DFT-PBEsol run on cubic barium fluoride finished: cell volume per atom = 19 A^3/atom; vs expt.: volume 19.86 Å³/atom (diffraction)
MACE-MPA-0 (machine-learned potential) run on GaBAs2 in P-4m2, -1.2% biaxial strain in the (001) plane finished: cell volume per atom = 18 A^3/atom
GFN1-xTB (tight binding) run on zinc-blende indium phosphide, under an applied pressure of 1 GPa finished: cell volume per atom = 26 A^3/atom; vs expt.: InP (F-43m) at ambient pressure: volume 25.27 Å³/atom (diffraction)
LAK run on InN in F-43m finished: cell volume per atom = 16 A^3/atom; vs expt.: InN (P63mc): volume 15.39 Å³/atom (diffraction)
DFT-PBE run on CsCl-type cesium bromide in No. 221 finished: cell volume per atom = 42 A^3/atom
DFT-PBE run on delta-titanium hydride in No. 225 finished: cell volume per atom = 7 A^3/atom; vs expt.: volume 7.42 Å³/atom (diffraction)
DFT-PBEsol run on Ni2S2Tl in No. 139 finished: cell volume per atom = 17 A^3/atom; vs expt.: volume 18.36 Å³/atom (diffraction)
DFT-PBEsol run on NiAs-type palladium antimonide finished: cell volume per atom = 20 A^3/atom; vs expt.: volume 20.10 Å³/atom (diffraction)
PET-OMAD-S (machine-learned potential) run on Y2C (diyttrium carbide) in No. 166, under an applied pressure of 6 GPa finished: cell volume per atom = 20 A^3/atom; vs expt.: Y2C (R-3m) at ambient pressure: volume 22.71 Å³/atom (diffraction)
DFT-PBE run on B2NAs in P-4m2 finished: cell volume per atom = 10 A^3/atom
DFT (LDA) run on nickeline (nickel arsenide) in No. 194, under biaxial strain of +2% in the (0001) plane finished: cell volume per atom = 14 A^3/atom; vs expt.: unstrained NiAs (P63/mmc): volume 14.07 Å³/atom (diffraction)
DFT-PBEsol run on D022 tantalum trialuminide in No. 139 finished: cell volume per atom = 16 A^3/atom; vs expt.: volume 15.75 Å³/atom (293 K, diffraction)
DFT (LDA) run on BGaPSb in No. 156 finished: cell volume per atom = 19 A^3/atom
DFT-PBEsol run on N2TiY in No. 123 finished: cell volume per atom = 12 A^3/atom
DFT (LDA) run on Ti3AlC in Pm-3m finished: cell volume per atom = 14 A^3/atom
DFT-PBE run on Mo2NbZr in No. 225 finished: cell volume per atom = 18 A^3/atom